First-principles data

Crystal & Symmetry & System & Theory & Result & measured \\
\hline
calcium indium selenide (CaIn$_2$Se$_4$) & Fddd & - & HSE06+D3 & net spin moment 0.00 μB/atom & - \\
FePtGa intermetallic & P6$_3$/mmc & - & r²SCAN & formation energy from the elements -0.39 eV atom⁻¹ & - \\
MnIr$_4$ intermetallic & I4/m & - & r²SCAN & net spin moment 0.00 μB/atom & - \\
lanthanum palladium thorium telluride (La$_4$Pd$_2$ThTe$_8$) & P2 & (10$\bar{1}$)-oriented surface & the study of adsorption in HSE06 (starting from r2SCAN+rVV10's structures) & CO adsorption energy (HSE06) -0.94 eV & - \\
magnesium iridium sulfide (MgIr$_2$S$_4$) & Fd$\bar{3}$m & - & r2SCAN+rVV10 & calculated energy band gap 1.36 eV & - \\
NbCo$_2$Zn intermetallic & Fm$\bar{3}$m & - & r²SCAN & crystallographic density D$_x$ 8.82 g/cm3; ΔE vs. competing phases -63 meV/atom; cohesion energy 4.52 eV atom⁻¹; electronic density of states at the Fermi level N(E$_F$) 0.30 per eV per atom & - \\
calcium titanium nitride (CaTi$_2$N$_3$) & P$\bar{3}$m1 & - & the RPA on formation and cohesion (on r2SCAN's orbitals) & RPA cohesive energy 5.72 eV atom⁻¹ & - \\
LaSeF & P6$_3$/mmc & - & HSE & calculated energy band gap 2.62 eV & band gap = 2.81 eV (powder, diffuse reflectance) \\
TaRh$_6$In$_5$ intermetallic & Cmmm & - & r²SCAN & calculated energy band gap 0.00 eV & - \\
titanium niobium sulfide (TiNb$_3$S$_6$) & P6$_3$/mcm & (0001)-oriented surface & r2SCAN+rVV10 & vacuum work function 3.20 eV & - \\
Lu3AlN & Pm-3m & (110) surface & r²SCAN & surface formation energy 1.64 J/m^2 & - \\
Ni$_4$Co$_2$O$_5$(O$_2$) & P$\bar{3}$m1 & (0001)-oriented surface & r2SCAN+U & vacuum work function 7.59 eV & - \\